Simulation summary

MnTe [P63/mmc], (0001) plane strained biaxially by +2.4%; DFT (PBE); net magnetic moment μ 1.20 μB per atom
CrAuO2 [R-3m]; r2SCAN meta-GGA (remark: not the ground state); net magnetic moment μ 0.75 μB per atom
Mn3MoGe4 [R3]; r2SCAN meta-GGA; net magnetic moment μ 1.00 μB per atom
VAuC2O6 [R-3]; DFT (PBE); net magnetic moment μ 0.20 μB per atom
Ga4Cr [C2/m], (001) plane strained biaxially by -2%; DFT (PBEsol); net magnetic moment μ 0.00 μB per atom
CrNi3 [I4/mmm]; PW91 (remark: not the ground state); net magnetic moment μ 0.31 μB per atom
PdCo [R-3m], at 1.5 GPa; DFT-LDA; net magnetic moment μ 1.08 μB per atom; vs experimental value: PdCo (Fm-3m) at ambient pressure: saturation moment per atom 1.16 μB (extrapolated to 0 K and infinite field, magnetic induction)
MoCo [R-3m], on the lattice of MoRu; r2SCAN meta-GGA; net magnetic moment μ 0.89 μB per atom
V3In3As8 [Pm]; DFT-LDA; net magnetic moment μ 0.00 μB per atom
L12 AlFe3, ferromagnetic configuration; r2SCAN+rVV10; net magnetic moment μ 1.79 μB per atom; vs experimental value: AlFe3 (Fm-3m): saturation moment per atom 1.3 μB
Fe2LaBaO6 [Fm-3m], uniaxially strained by -3% along [111], zero transverse strain; WC; net magnetic moment μ 0.65 μB per atom
CoMoSi [F-43m]; revPBE; net magnetic moment μ 0.23 μB per atom
Al2FeMn [P4/mmm]; DFT (PBEsol); net magnetic moment μ 0.63 μB per atom; vs experimental value: Al2FeMn (alloy, Pm-3m): saturation moment per atom 0.4725 μB (5 K, vibrating sample magnetometry)
FeMnO3 [R3c], at 6 GPa; PBE+U; net magnetic moment μ 1.75 μB per atom
Mn2Na2AsSb [P4mm]; HSEsol; net magnetic moment μ 0.00 μB per atom
ordered TiS1.5Te0.5 [P3m1], fixed Mo2S3Te cell; PBE+D3(BJ); net magnetic moment μ 0.08 μB per atom
NaCl-type GdN, (110) in-plane biaxial strain of +1%, no out-of-plane cell relaxation; r2SCAN+D3(BJ); net magnetic moment μ 3.50 μB per atom; vs experimental value: unstrained GdN (Fm-3m): saturation moment per atom 3.3 μB (0 K)
FeCr5Se3Te3 [P3m1], (0001) plane strained biaxially by -0.5%; DFT (PBEsol); net magnetic moment μ 1.47 μB per atom
EuOs4Pb12 [Im-3]; PBE+U; net magnetic moment μ 0.42 μB per atom
NbRuPb2O6 [P4/mmm], (001) plane strained biaxially by +2%; DFT (PBE); net magnetic moment μ 0.11 μB per atom
NiO [R-3m], +3% biaxial strain in the (11-20) plane; DFT (PBEsol); net magnetic moment μ 0.00 μB per atom
InMn2CuTe4 [I-42m]; DFT (PBEsol); net magnetic moment μ 0.00 μB per atom
Sn2GaCuO6 [Pmm2], fixed CuInSn2O6 cell; r2SCAN meta-GGA; net magnetic moment μ 0.03 μB per atom
SnTiMn2O6 [R3]; LDA+U; net magnetic moment μ 0.00 μB per atom
VZr2HfN4 [C2/m]; SCAN; net magnetic moment μ 0.21 μB per atom
Fe2PdPt [Pmmm]; DFT-LDA; net magnetic moment μ 1.63 μB per atom
ReWTe4 [P-6m2]; rSCAN; net magnetic moment μ 0.16 μB per atom
Fe3Ge [Pm-3m]; PW91; net magnetic moment μ 1.55 μB per atom; vs experimental value: saturation moment per atom 1.65 μB (cubic)
antifluorite ReK2Br6; DFT (PBEsol) (remark: not the ground state); net magnetic moment μ 0.33 μB per atom
MnNa5F8 [C2/m]; PBE+U; net magnetic moment μ 0.00 μB per atom
gamma′-Co4N, +1.6% axial strain in the [111] direction; DFT (PBEsol); net magnetic moment μ 1.23 μB per atom
VHfS4 [Pc]; DFT (PBEsol); net magnetic moment μ 0.17 μB per atom